Computed values

Q: What does r2SCAN give for SnGePb6 [P-42m]?
A: The a is 6.726 Å, the cell parameter along the c axis is 6.815 Å, the ρ is 7.726 g/cm³, the ⟨dNN⟩ is 2.862 Å, the smallest first-neighbour distance of lead is 2.797 Å and the longest Pb bond length in the first coordination shell is 2.988 Å.

Task: estimate the PET-OMat-S (machine-learned potential) result for 4H diamond (C) [P63/mmc].
Answer: modulus of rigidity (Hill average) 505.8 GPa, E_Hill 1086 GPa, elastic tensor component C11 1132 GPa, elastic tensor component C12 113.0 GPa, elastic tensor component C13 28.24 GPa and elastic tensor component C33 1216 GPa
In experiments on C (diamond, Fd-3m), the shear modulus is 532.6 GPa (single crystal, GHz-ultrasonic interferometry) and the Young's modulus is 1141 GPa (natural diamond).

Task: estimate the PBE result for Pb3CdSe2Te2 [R3m] (+1.5% shear strain between [11-20] and [1-100]).
Answer: calculated Eg (direct) 0.693 eV

Task: estimate the HSE06@PBE result for Ge3SSeTe [Cm] (+1.6% uniaxial strain along [001]).
Answer: calculated Eg (direct) 0.273 eV

Q: What does PBEsol give for wurtz-stannite Li2CdSnS4 (+3.6% biaxial strain in the (001) plane, other dimensions held)?
A: The directionally averaged hole effective mass (harmonic mean) is 0.592 m_e, the E(ε) − E(0) is 15.30 meV/atom and the mean in-plane normal stress in the tension-positive convention is 2.810 GPa.

Q: What does PBEsol give for CaZnGe2O6 [P4/mmm]?
A: The calculated band gap is 1.0 eV.

Task: estimate the PBE result for Na4Fe3ZnAs4 [Pmm2] (-0.5% uniaxial strain along [100]).
Answer: magnetic moment 0.7 μ_B/atom

Q: What does vdW-DF2 give for SiO2 [Pna21] (-1.5% biaxial strain in the (001) plane)?
A: The electron effective mass is 0.54 m_e.
In the lab, SiO2 (amorphous) shows an electron mass of 0.5 m_e (film, tunnelling effective mass, thermally grown thin oxide, Fowler-Nordheim tunnelling).

Q: What does PBE give for an ultrathin sheet of MoTe2?
A: The electron affinity is 3.8 eV.

Task: estimate the LDA result for TiSnS4 [I-4].
Answer: a 5.275 Å, cell parameter along the c axis 10.19 Å, ρ 3.455 g/cm³, ⟨dNN⟩ 2.272 Å, smallest first-neighbour distance of sulfur 2.246 Å and longest S bond length in the first coordination shell 2.403 Å

Task: estimate the LDA result for an ultrathin sheet of MoS2 (+2% uniaxial strain along a shortest lattice vector, other dimensions held).
Answer: electron affinity 4.7 eV

Task: estimate the PBE+D3 result for Se [P3121].
Answer: elastic tensor component C33 81.91 GPa, elastic tensor component C44 28.88 GPa, νH 0.211, longitudinal wave speed cL in a polycrystal 2.985 km/s, isotropic aggregate VS 1.807 km/s and Debye temperature from elastic constants 199.1 K
Measurements on it find a C33 of 74.1 GPa (hexagonal, single crystal, 300 K), a C44 of 14.9 GPa (hexagonal, single crystal, 300 K), a Poisson's ratio of 0.27, a longitudinal speed of sound of 3350 m/s (293 K) and a Debye temperature of 150 K (hexagonal). Measurements on Se (amorphous) find a transverse speed of sound of 0.96 km/s (290 K).

Task: estimate the optB86b-vdW result for ZrTe [Fm-3m].
Answer: DOS near EF (about ±0.2 eV) 1.031 states/eV per atom and total energy with respect to the Pnma structure 391.5 meV/atom

Q: What does PBEsol give for ordered Ge0.5Sn0.5O2 [P-421m] (remark: doubtful)?
A: The low-frequency dielectric constant is 14.

Q: What does PBE give for B3N2P [Imm2] (+1.5% shear strain between [001] and [100])?
A: The E(ε) − E(0) is 1.457 meV/atom and the shear stress σs is 4.003 GPa.

Q: What does r2SCAN give for BaCuPbO4 [I4mm] (on the lattice of SrCuPbO4)?
A: The DOS near EF (about ±0.2 eV) is 0.312 states/eV per atom.

Q: What does PET-OMat-S (machine-learned potential) give for ordered Ba0.5Sr0.5HfO3 [P4/mmm] (at 10 GPa)?
A: The volume per atom is 14 A^3/atom.

Task: estimate the PBE result for 4H-Ge (+5.4% shear strain between [1-100] and [11-20]).
Answer: E(ε) − E(0) 9.836 meV/atom and shear stress σs 2.411 GPa

Task: estimate the r²SCAN+rVV10 result for Mg2CdHg3O6 [R3] (+2% biaxial strain in the (0001) plane).
Answer: E(ε) − E(0) 3.736 meV/atom and mean in-plane normal stress in the tension-positive convention 1.950 GPa

Q: What does MACE-MPA-0 (machine-learned potential) give for SrSc2PbO6 [R32]?
A: The volume per atom is 14 A^3/atom.

Task: estimate the r2SCAN result for ordered Ta0.5Nb0.5Co3 [P-6m2] (-1.2% uniaxial strain along [0001]).
Answer: volume per atom 12 A^3/atom

Task: estimate the PBE result for ordered PbSn2S0.5Se2.5 [Cm] (-1% uniaxial strain along [001]).
Answer: volume per atom 28 A^3/atom

Q: What does LDA give for PbSiC2 [P-4m2]?
A: The calculated Eg (direct) is 1.546 eV.

Q: What does PBE give for NbIrAl2 [I-4m2]?
A: The calculated band gap is 0.0 eV.

Task: estimate the PBE result for Sc2Ti5Ni21 [P-3m1].
Answer: a 5.133 Å and cell parameter along the c axis 14.64 Å

Q: What does PET-MAD-S 1.6 (machine-learned potential) give for stannite Cu2CdSnSe4 (+1% biaxial strain in the (001) plane)?
A: The volume per atom is 25 A^3/atom.
Experiment gives unstrained Cu2CdSnSe4 (I-42m) a volume of 24.26 Å³/atom (diffraction).

Task: estimate the PBEsol result for LiNO3 [R-3c] (+0.5% uniaxial strain along [11-20]).
Answer: a 4.690 Å, cell parameter along the c axis 14.88 Å, ρ 2.417 g/cm³, ⟨dNN⟩ 1.434 Å, smallest first-neighbour distance of lithium 2.129 Å and longest Li bond length in the first coordination shell 2.141 Å
When unstrained LiNO3 (R-3c) is measured, the density is 2.38 g/cm³ (298 K). When unstrained LiNO3 (calcite type (NaNO3 structure), hexagonal cell, R-3c) is measured, a = 4.692, c = 15.206 Å (293 K).

Task: estimate the rVV10 result for Al2B4N5As [Cm].
Answer: volume per atom 13 A^3/atom

Task: estimate the MACE-MPA-0+D3(BJ) (machine-learned potential) result for HfO2 [P42/nmc].
Answer: volume per atom 11 A^3/atom
As measured, HfO2 (P21/c) has a volume of 11.53 Å³/atom (diffraction).

Q: What does PET-OMat-S (machine-learned potential) give for CuCl2 [Fm-3m] (remark: doubtful: it includes the strain energy of another functional's geometry)?
A: The formation energy is -0.2 eV/atom.
Experiment gives CuCl2 (C2/m) a formation enthalpy of -220.1 kJ/mol (298 K).

Task: estimate the PBEsol result for In2AuGaP4 [Pmm2] (-2.4% biaxial strain in the (100) plane).
Answer: longest Ga bond length in the first coordination shell 2.395 Å and out-of-plane strain normal to (100) 2.477 %

Q: What does PBEsol0 give for GeSi5 [P3m1] (at 2 GPa)?
A: The calculated band gap is 1.7 eV.